{"compound": "hexagonal ReB2", "space_group": "P63/mmc", "system": "at 1.5 GPa", "experiment": "ReB2 (P63/mmc) at ambient pressure: volume 9.08 Å³/atom (diffraction)", "method": "DFT-PBEsol", "V/N [Å³ per atom]": 9}
{"compound": "PbRuO3", "space_group": "Pm-3m, #221", "system": "10 GPa", "method": "DFT-PBE", "V/N [Å³ per atom]": 12}
{"compound": "ZrTaSiGe", "space_group": "Pmmm", "method": "DFT-PBE", "V/N [Å³ per atom]": 18}
{"compound": "ZrHfO4", "space_group": "R-3m", "method": "DFT-PBEsol", "V/N [Å³ per atom]": 11}
{"compound": "ScZnAlO4", "space_group": "R3m, #160", "system": "under biaxial strain of -1% in the (0001) plane", "method": "DFT-PBEsol", "V/N [Å³ per atom]": 11}
{"compound": "CoIrNi2Si4", "space_group": "Pm", "method": "GFN1-xTB (tight binding)", "V/N [Å³ per atom]": 14}
{"compound": "Pr2Mn9Co3P7", "space_group": "Pm, #6", "method": "DFT-PBE", "V/N [Å³ per atom]": 13}
{"compound": "alpha-V2O5", "system": "under biaxial strain of +3% in the (100) plane", "experiment": "unstrained V2O5 (Pmmn): volume 12.80 Å³/atom (292 K, diffraction)", "method": "DFT-PBE", "V/N [Å³ per atom]": 14}
{"compound": "Heusler FeCo2Si", "method": "PET-OMat-S (machine-learned potential)", "V/N [Å³ per atom]": 11}
{"compound": "VTaC2", "space_group": "R-3m", "method": "DFT-PBE", "V/N [Å³ per atom]": 10}
{"compound": "LiScS2", "space_group": "P3m1", "system": "+1.5% biaxial strain in the (0001) plane", "method": "CHGNet 0.3.0+D3(BJ) (machine-learned potential)", "V/N [Å³ per atom]": 20}
{"compound": "MgAl", "space_group": "R-3m, #166", "system": "+0.5% axial strain in the [1-100] direction", "method": "EAM (force field)", "V/N [Å³ per atom]": 19}